{"compound": "MoS4Sn", "space_group": "#8", "method": "revPBE", "calculated band gap [eV]": 0.0}
{"compound": "Ti3Co3SnSi2", "space_group": "P-62m", "method": "r²SCAN", "calculated band gap [eV]": 0.0}
{"compound": "GaS", "space_group": "#160", "method": "PBE0@PBE", "calculated band gap [eV]": 2.9, "measured": "GaS (3-layer polytype, R3m): band gap 2.53 eV (nanostructure, optical)"}
{"compound": "LaNaO6Ti2", "space_group": "#65", "method": "HSEsol", "calculated band gap [eV]": 3.0}
{"compound": "CNNbTa", "space_group": "#156", "system": "uniaxially strained by +0.75% along [0001]", "method": "PBEsol", "calculated band gap [eV]": 0.0}
{"compound": "O4SiTe", "space_group": "#65", "system": "10 GPa", "method": "HSE06@PBE", "calculated band gap [eV]": 0.9}
{"compound": "Li2NbO6Ta", "space_group": "#146", "system": "ε_biax = +2.25% in the (0001) plane", "method": "AM05", "calculated band gap [eV]": 3.4}
{"compound": "Ge2N8Si3Sn", "space_group": "#5", "system": "ε_biax = +2% in the (001) plane", "method": "HSE06@PBE", "calculated band gap [eV]": 3.6}
{"compound": "m-B3Ni4", "system": "ε_biax = +2% in the (100) plane", "method": "vdW-DF-C09", "calculated band gap [eV]": 0.0}
{"compound": "tetragonal PbTiO3", "space_group": "P4mm", "system": "+1.6% biaxial strain in the (110) plane, other dimensions held", "method": "PBE+U", "calculated band gap [eV]": 2.3}
{"compound": "La2MgO6Sn", "space_group": "#225", "system": "10 GPa", "method": "HSE06", "calculated band gap [eV]": 4.5}
{"compound": "MgCdZnO3", "space_group": "P3m1", "system": "-1.5% uniaxial strain along [1-100]", "method": "WC", "calculated band gap [eV]": 0.9}
{"compound": "high-temperature tetragonal CuLa2O4", "system": "ε_biax = +2.4% in the (110) plane", "method": "PBEsol", "calculated band gap [eV]": 0.0}
{"compound": "AlIn2P3", "space_group": "#9", "method": "LDA", "calculated band gap [eV]": 1.2}
{"compound": "Al3AsP2", "space_group": "#44", "method": "HSE06@PBE", "calculated band gap [eV]": 2.2}
{"compound": "SZn", "space_group": "#156", "method": "HSE06@PBE", "calculated band gap [eV]": 3.4, "measured": "SZn (β, F-43m): band gap 3.54 eV (300 K)"}
{"compound": "perovskite F3KZn", "method": "r²SCAN", "calculated band gap [eV]": 4.5}
{"compound": "Al2PAs", "space_group": "P3m1", "system": "+3% uniaxial strain along [0001]", "method": "r²SCAN+D3(BJ)", "calculated band gap [eV]": 1.4}
{"compound": "NaBiS2", "space_group": "R-3m", "method": "PBEsol", "calculated band gap [eV]": 1.4, "measured": "NaBiS2 (alloy, Fm-3m): band gap 1.4 eV (nanostructure, optical absorption)"}
{"compound": "Mo3S8Sn", "space_group": "#187", "method": "PBE+D3(BJ)", "remark": "doubtful: the gap is so narrow that the bands may be crossed or inverted", "calculated band gap [eV]": 0.0}
{"compound": "CoCu", "space_group": "#156", "method": "PBE", "calculated band gap [eV]": 0.0}
{"compound": "RhCoAl2", "space_group": "Fm-3m", "method": "LDA", "calculated band gap [eV]": 0.0}
{"compound": "MoSe8TiZr2", "system": "ultrathin sheet", "method": "HSE06", "calculated band gap [eV]": 0.0}
{"compound": "Sb2Se2Te", "system": "ultrathin sheet", "method": "r²SCAN", "calculated band gap [eV]": 0.9}